WC run on NiRh2 intermetallic (No. 71), on the lattice of IrRh2 finished: net magnetic moment = 0.00 μB per atom
HSE06 hybrid DFT run on B2AsP (No. 26) (remark: doubtful: it includes the strain energy of another functional's geometry) finished: energy of mixing from BP and BAs in the P63mc structure = 8.715 meV/atom
HSE06 hybrid DFT run on zirconium boride Zr3B4 (No. 71) finished: lowest optical phonon at the zone centre (negative if imaginary) = 201.2 cm⁻¹
optB86b-vdW run on ZrSn2S5Se (No. 8) finished: computed smallest direct gap = 0.623 eV
HSE06 hybrid DFT run on lanthanum indium silicide La2InSi2 (No. 71) finished: computed band gap = 0.00 eV
DFT (PBEsol) run on cesium potassium lithium phosphide Cs3KLi2P2 (No. 6) finished: mean electron effective mass = 0.23 electron masses
HSE06 hybrid DFT run on scandium gold oxide ScAuO2 (No. 194) finished: computed smallest direct gap = 2.990 eV
r2SCAN meta-GGA run on WZ aluminum arsenide finished: shear modulus (Hill average) = 43.92 GPa, Young's modulus (Hill average) = 110.6 GPa, energy relative to the zinc blende structure = 6.45 meV/atom, Poisson's ratio (Hill average) = 0.259, Vickers hardness (empirical estimate) = 6.633 GPa [measured: AlAs (F-43m): shear modulus = 44 GPa, Young's modulus = 116 GPa, Poisson's ratio = 0.27, Knoop hardness = 5 GPa]
PET-OMat-S+D3(BJ) (machine-learned potential) run on Ag2HgGeTe4 (No. 121), +1% biaxial strain in the (100) plane finished: energy relative to the unstrained cell = 0.671 meV/atom, mean in-plane stress, positive in tension = 0.330 GPa
r2SCAN meta-GGA run on Al5P2AsN2 (No. 119), at 3 GPa finished: change in volume = -2.400 %
DFT-LDA run on HfAuIn intermetallic (No. 216) finished: computed band gap = 0.39 eV
PET-OMat-S (machine-learned potential) run on RhCo4 intermetallic (No. 166) finished: formation energy = 0.07 eV per atom